| Compound | Space group | Case | expt. | Functional | Remark | Result |
|---|---|---|---|---|---|---|
| MgHg2 | I4/mmm | (110) surface, 8.3 Å film | - | PBE | - | density of states within about 0.2 eV of the Fermi level 0.432 states/eV per atom |
| MoW₂Re | Ama2 | - | - | PBEsol | - | density of states within about 0.4 eV of the Fermi level 0.726 states/eV per atom; energy of mixing from W3Re and Mo3Re in the Pm-3n structure -4.981 meV/atom |
| ordered WSe₀.₂₅Te₁.₇₅ | Cm | neutral oxygen at an interstitial site (Oᵢ), 24-atom supercell, elemental reference states | - | PBE | doubtful: it includes the strain energy of another functional's geometry | defect formation energy -1.0 eV |
| Ga3PSb2 | I-4m2 | (100) surface, 6.3 Å film | - | r2SCAN+D3(BJ) | - | electron affinity 4.7 eV |
| Zr2CS MAX phase | P63/mmc | - | - | LDA | - | density of states within about 0.4 eV of the Fermi level 0.239 states/eV per atom |
| ordered Sr₀.₅Ca₀.₅RuO₃ | Amm2 | - | - | PBEsol | - | lattice constant a 7.308 Å; lattice constant b 3.177 Å; lattice constant c 9.795 Å |
| M'-YTaO₄ | - | neutral antisite yttrium on the tantalum sublattice (Y_Ta), calculated in a cell of 24 atoms | undoped YTaO4 (P2/c): band gap 5.1 eV (powder, absorption edge and luminescence excitation) | PBEsol | - | calculated widest gap near the Fermi level 3.633 eV; calculated gap between filled and empty levels 0.156 eV |
| rock-salt KF (001) | - | t_film = 8.1 Å | KF (Fm-3m): ionisation energy 10.44 eV (photoelectric threshold) | PBEsol | - | ionization potential 6.1 eV |
| Fe₂RuPb (110) | Fm3̄m | t_film = 4.3 Å | - | PBEsol | - | surface energy 0.8 J/m² |
| NbWS₄ | P6̄m2 | substitutional antimony impurity at the sulfur site (Sb_S) (next to 3 W), substitution level 1/16 | - | PBE | - | density of states within about 0.4 eV of the Fermi level 0.487 states/eV per atom |
| Ni₂Cu (100) | I4/mmm | t_film = 3.7 Å | - | PBE | - | work function 4.1 eV |
| Mn₃Zn₂Al | P4/mmm | - | - | MACE-MPA-0 (machine-learned potential) | - | elastic constant C44 112.3 GPa |
| ordered In₀.₇₅Ga₀.₂₅P₀.₂₅Sb₀.₂₅As₀.₅ | Pm | - | - | PET-OMAD-S (machine-learned potential) | - | energy of formation -0.2 eV per atom |
| Al3N2As | Imm2 | (100) surface, 9.9 Å film | - | PBE | - | electron affinity 3.8 eV |
| CaGa₂ | P6₃/mmc | - | - | r2SCAN | - | calculated band gap 0.0 eV |
| AuCuSb₂ | P3̄m1 | - | - | PET-OMat-S (machine-learned potential) | - | energy of formation 0.0 eV per atom |